We ran PET-OMAD-S (machine-learned potential) on Mg2BaSbAs [C2/m, monoclinic] and found that its Voigt–Reuss–Hill shear modulus is 27.48 GPa, its modulus of elasticity (Hill average) is 67.44 GPa, its maximum zone-centre vibrational frequency of the computational cell is 273.2 1/cm, its ΔH_mix relative to BaMg2Sb2 (P-3m1) and BaMg2As2 (P-3m1) is 12.03 meV/atom, its ν (Hill average) is 0.227 and its isotropic aggregate V_P is 4.211 km/s.
When Pt2Mo5Ta [P-4m2, tetragonal] is calculated with GGA-PBEsol, the lowest zone-centre optic mode frequency (negative when imaginary) is 62.33 1/cm.
When W2Ta [I4/mmm, tetragonal] is calculated with PET-OMAD-S (machine-learned potential), the incompressibility is 251 GPa.
When Ge3Sn [P-4m2, tetragonal] is calculated with r²SCAN, the ΔE_f is 0.05 eV atom⁻¹.
We ran GGA-PBEsol on ZrS [P4/nmm, tetragonal] and found that its mean density of states in a window of roughly ±0.2 eV centred on E_F is 0.616 states/eV per atom, its average electron speed at the Fermi level is 5.498 10⁵ m/s, its orientationally averaged unscreened plasma frequency is 6.326 eV, its ω_p (basal plane) is 7.360 eV, its Drude plasma frequency for light polarized along c is 3.420 eV and its ρ_0λ averaged over transport directions is 8.444 10⁻¹⁶ Ω m².
We ran GGA-PBEsol on WBeO4 [F-43m, cubic] and found that its Voigt–Reuss–Hill shear modulus is 28.24 GPa, its modulus of elasticity (Hill average) is 76.52 GPa, its ν (Hill average) is 0.355, its isotropic aggregate V_P is 5.944 km/s and its v_t (polycrystal) is 2.820 km/s.
We ran WC on zinc-blende ZnS [F-43m] (at 1.5 GPa) and found that its cell volume per atom is 18.9 Å^3/atom. In the lab, ZnS (F-43m) at ambient pressure shows a volume of 19.78 Å³/atom (diffraction).
We ran RPBE on TiN and found that its cell volume per atom is 9.8 Å^3/atom. In experiments on it, the volume is 9.49 Å³/atom (diffraction).
When AlInN2 [R-3m, rhombohedral] is calculated with GGA-PBEsol, the incompressibility is 214 GPa.
We ran LDA on KCl (under 2 GPa pressure) and found that its direction-averaged hole mass m_h (harmonic mean) is 1.242 mₑ.
When Al2PAs [P3m1, trigonal] (+1.2% (0001) biaxial strain) is calculated with HSE, the calculated direct band gap is 2.517 eV.
We ran GGA-PBEsol on AlSb (+2.25% axial strain in the [111] direction) and found that its lattice parameter along the a axis is 6.182 Å, its ρ is 4.183 g/cm^3, its mean NN distance is 2.670 Å, its shortest Sb–X distance (X in the first shell) is 2.670 Å, its longest Sb bond length in the first coordination shell is 2.697 Å and its average transverse strain is -0.483 %. Measurements on unstrained AlSb (F-43m) find a density of 4.26 g/cm³ (300 K). Measurements on unstrained AlSb (zincblende, F-43m) find a = 6.14 Å (298 K).
When In [I4/mmm, tetragonal] is calculated with GGA-PBEsol, the ab-plane electron-phonon resistivity at 300 K is 7.558 μΩ cm, the ρ_c (phonon-limited, 300 K) is 8.081 μΩ cm, the λ is 0.926 and the electron mean free path (EMFP) at 300 K is 9.433 nm. In experiments on it, the resistivity is 8.33 μΩ cm (in the basal plane, 298 K), the resistivity is 8 μΩ cm (tetragonal, single crystal, along c, 298 K) and the electron–phonon coupling constant is 0.8 (recommended thermodynamic lambda).
We ran GGA-PBEsol on Al (under 6 GPa pressure) and found that its lattice parameter along the a axis is 3.931 Å, its ρ is 2.950 g/cm^3, its mean NN distance is 2.780 Å, its shortest Al–X distance (X in the first shell) is 2.780 Å, its longest Al bond length in the first coordination shell is 2.780 Å and its ΔV/V is -6.099 %. When Al (fcc, Fm-3m) at ambient pressure is measured, a = 4.04 Å (298 K) and the density is 2.7 g/cm³.
We ran r²SCAN on fluorite-type LuH2 [Fm-3m] (+0.75% biaxial strain in the (001) plane) and found that its bulk resistivity at room temperature is 14.4 μΩ cm. As measured, unstrained LuH2 (cubic fluorite, Fm-3m) has a resistivity of 9.3 μΩ cm (295 K, four-probe resistivity).
When A-type Y2O3 [P-3m1, trigonal] is calculated with GGA-PBE, the cell volume per atom is 13.7 Å^3/atom. When Y2O3 (Ia-3) is measured, the volume is 14.90 Å³/atom (295 K, diffraction).